At the DFT (LDA) level, 1T-titanium(IV) selenide (biaxial ε∥ = -0.8%, (0001) plane) shows an average volume per atom of 19.9 Å³ per atom. As measured, unstrained TiSe2 (P-3m1) has a volume of 21.80 Å³/atom (diffraction).